First-principles data

[HSE06@PBE] Hg2FI (I4mm): calculated band gap = 2.71 eV
[DFT-PBEsol] half-Heusler NiDySb: calculated band gap = 0.00 eV; vs lab value: band gap = 0.13 eV (quoted experiment)
[optB88-vdW] tetragonal MoReO6 (No. 90): calculated band gap = 0.00 eV
[DFT-PBEsol] cubic Cu2O (No. 224), +0.8% biaxial strain in the (001) plane: calculated band gap = 0.49 eV; vs lab value: unstrained Cu2O (cuprite, Pn-3m): band gap = 2.17 eV